Computed values

wurtzite AlAs (P63mc), +0.75% uniaxial strain along [1-100] / GGA-PBE / volume: 24 Å³/atom; vs lab value: unstrained AlAs (F-43m): volume = 22.67 Å³/atom (diffraction)